compound, space group, method, result, lab value
NiScO₃, P4mm, DFT (LDA), mean atomic volume 10 A^3/atom, -
B2 PdCu, Pm-3m, revPBE, mean atomic volume 14 A^3/atom, volume = 13.34 Å³/atom (diffraction)
Ta5Co11, P4mm, EAM (force field), lowest zone-centre optic mode frequency (negative when imaginary) 63.26 cm⁻¹, -
Mn₂Tl₃Na₁₁O₉, P3, PBE+U, cell parameter a 6.621 Å; unit cell dimension c 11.57 Å, -